When a neutral As vacancy (site 1 of 2) in Al3PAs2 [P3m1] (54-atom cell) is calculated with RPBE, the largest atomic spin magnetic moment is 0.059 Bohr magnetons.
When spinel cadmium selenochromite [Fd-3m, no. 227] is calculated with B3LYP, the magnetic moment is 0.86 Bohr magnetons per atom. In experiments on it, the saturation moment per atom is 0.8443 μB (single crystal, 4.5 K, dc saturation magnetization at 60 kOe).
We ran PBE on the (110) face of CrVO4 (chromium orthovanadate) [I41md, no. 109] (6.8 Å film) and found that its largest atomic spin magnetic moment is 2.575 Bohr magnetons.
We ran LDA on the (100) surface of MnP [Pnma] (5.2 Å film) (remark: doubtful) and found that its average DOS within approximately ±0.2 eV of the Fermi level is 0.769 states/eV per atom.